First-principles data

[r2SCAN] LaCuOS (P4/nmm): volume = 16.9 Å³/atom [experiment: volume 17.00 Å³/atom (diffraction)]